First-principles data

Compound; Symmetry; Functional; Result; measured
KSc3In2Se6; C2/m; r²SCAN+rVV10; ΔHf -1.54 eV/atom; -
C6Cr2GeMnTe2; P3m1; r2SCAN; ΔHf -0.10 eV/atom; -
BiF7Zn; Pmma; HSE06; theoretical band-gap energy 3.20 eV; -
O6SnTa2; P21/m; r2SCAN; mean atomic volume 15.1 A^3/atom; O6SnTa2 (Cc): volume 12.85 Å³/atom (diffraction)